First-principles data

HSE06@PBE predicts that monoclinic zirconium(IV) molybdate [C2/c] (+2% uniaxial strain along [100]) has a theoretical band gap of 4.60 eV. DFT (PBEsol) predicts that Cu6FeGeS8 [F-43m] (at 5 GPa) has a theoretical band gap of 0.00 eV. HSE06@PBE predicts that CdZnSe2 (cadmium zinc selenide) [P-4m2] (+3% biaxial strain in the (001) plane) has a theoretical band gap of 1.62 eV. Experimentally, unstrained CdZnSe2 (alloy, F-43m) has a band gap of 2.1 eV (experimental value quoted from Adachi's 2009 compilation). DFT (PBEsol) gives SnZr2CGe2 [I-4m2] (-1.5% biaxial strain in the (001) plane) a theoretical band gap of 0.00 eV. DFT (PBEsol) predicts that HfWN2 (hafnium tungsten nitride) [P-6m2] (+2.4% uniaxial strain along [0001]) has a theoretical band gap of 0.00 eV. hybrid DFT (HSE06) gives Al2PAs [P-4m2] a theoretical band gap of 2.14 eV. RPBE predicts that a sheet of GeSe (-1.5% biaxial strain in its plane) has a theoretical band gap of 0.68 eV. GFN1-xTB (tight binding) predicts that anatase (titanium(IV) oxide) (+0.5% biaxial strain in the (110) plane) has a theoretical band gap of 1.72 eV. Experiment gives unstrained TiO2 (anatase, I41/amd) a band gap of 3.3 eV. DFT (r2SCAN) gives Al2AsSb [R3m] a theoretical band gap of 0.92 eV. HSE06@PBE predicts that Sr2HfSnO6 (strontium hafnium tin oxide) [Fm-3m] has a theoretical band gap of 5.85 eV. PBE0@PBE predicts that SnGeSi6 [Cm] (+1.6% biaxial strain in the (010) plane, other dimensions held) has a theoretical band gap of 1.43 eV. GW (G0W0 from LDA) predicts that WMoSe4 (tungsten molybdenum selenide) [P-6m2] (-0.8% biaxial strain in the (0001) plane) has a theoretical band gap of 1.28 eV. Experiment gives Mo0.5W0.5Se2 (monolayer, P63/mmc) an optical gap of 1.63 eV (monolayer, 12 K, photoluminescence). GW (G0W0 from LDA) predicts that hafnium zirconate [P-4m2] (-0.8% biaxial strain in the (001) plane) has a theoretical band gap of 6.12 eV. PBEsol0 gives Ga6AlSb2As5 [Cm] a theoretical band gap of 1.29 eV. PBE0@PBE predicts that lithium metaniobate [C2/m] has a theoretical band gap of 6.35 eV. Experimentally, LiNbO3 (R3c) has an optical gap of 3.68 eV (direct, stoichiometric composition). GW (G0W0 from PBE) predicts that boron nitride [P-6m2] (+0.5% uniaxial strain along [11-20]) has a theoretical band gap of 5.78 eV. In the lab, unstrained BN (P-6m2) shows an optical gap of 6.04 eV (deep-UV cryogenic micro-photoluminescence of the exciton). DFT (PBEsol) predicts that a sheet of MoS2 (+2% biaxial strain in its plane) has a theoretical band gap of 0.00 eV. DFT (PBEsol) gives MgLa2BiO6 [R-3] (at 4 GPa) a theoretical band gap of 0.00 eV. PBE0 gives GeSiO4 [P2_1] a theoretical band gap of 6.66 eV. PBE0@PBE predicts that wurtzite CdTe [P63mc] (+1% uniaxial strain along [1-100]) has a theoretical band gap of 2.21 eV. Experiment gives CdTe (P63mc) a band gap of 1.47 eV (film, UV-Vis absorption). DFT (LDA) gives wurtzite indium monophosphide a theoretical band gap of 0.66 eV. When InP (P63mc) is measured, the band gap is 1.42 eV (nanostructure, 300 K, photoluminescence). HSE03 predicts that Pb4SSeTe2 [P2/m] (+5.4% shear strain between [100] and [010]) has a theoretical band gap of 0.65 eV. DFT (LDA) predicts that cubic perovskite yttrium monoaluminate has a theoretical band gap of 2.78 eV. HSE06@PBE gives CsRbMg2Br6 (cesium rubidium magnesium bromide) [P-6m2] (on the lattice of CsRbMg2Cl6) a theoretical band gap of 5.40 eV. PBE+D3(BJ) predicts that WMoSSe3 [P3m1] (+1% uniaxial strain along [11-20]) has a theoretical band gap of 0.70 eV. PBE0@PBE predicts that BeY3PS4 [P-43m] (-4.5% biaxial strain in the (001) plane, other dimensions held) has a theoretical band gap of 3.03 eV. DFT (r2SCAN) predicts that InGaScAlSe6 [R3] has a theoretical band gap of 1.18 eV. hybrid DFT (HSE06) gives GeGa4Te7 [P-3m1] a theoretical band gap of 0.00 eV. PBE+D3(BJ) gives W2Mo2S3Te5 [Pm] a theoretical band gap of 0.64 eV. DFT (PBE) gives ZrP2S6 [Fdd2] (+2.4% biaxial strain in the (100) plane, other dimensions held) a theoretical band gap of 1.97 eV. PBE0@PBE predicts that WSSe [P-3m1] (+3% shear strain between [1-100] and [11-20]) has a theoretical band gap of 1.80 eV. In the lab, WSSe (P3m1) shows an optical gap of 1.84 eV (film, 1 layer, photoluminescence band centre). rev-vdW-DF2 predicts that AuTlH4 (gold thallium hydride) [Cmmm] has a theoretical band gap of 0.00 eV.